formula  symmetry  experiment  theory  result
BaCa2P2  P-3m1  -  r²SCAN+rVV10  E_f -1.36 eV atom⁻¹
Na5Hf2F13  C2/m  volume = 13.40 Å³/atom (293 K, diffraction)  r2SCAN meta-GGA  V/N 13.1 Å3/atom
Ti2V4O9  P-3c1  -  r²SCAN+U  ideal strength τ_max for (001)[100] shear 14.3 GPa; critical shear strain γ_c at peak stress 16 %
Cu2MgO3  Pmmn  -  r²SCAN+U+rVV10  ρ_calc 5.66 g cm⁻³; formation energy ΔE_cp relative to the most competing phases 17 meV/atom